HgWN$_{2}$ (P6$_{3}$/mmc) by r²SCAN => volume 13 Å³ per atom
Cr$_{5}$Si$_{3}$ (I4/mcm) by r²SCAN => volume 12 Å³ per atom [expt.: volume 12.18 Å³/atom (diffraction)]
kesterite-type copper zinc tin selenide by r²SCAN => volume 23 Å³ per atom [expt.: Cu2ZnSnSe4 (I-42m): volume 22.93 Å³/atom (diffraction)]
Sc12Co5Al (Immm) by r²SCAN => net moment 0.0 μB per atom